C4H10CuN12 (P21/c): theory against experiment

### Volume
| source | value | notes |
|---|---|---|
| expt. | 8.77 Å³/atom | 90 K, diffraction |
| r2SCAN+rVV10 | 8.49 Å³/atom | calculated |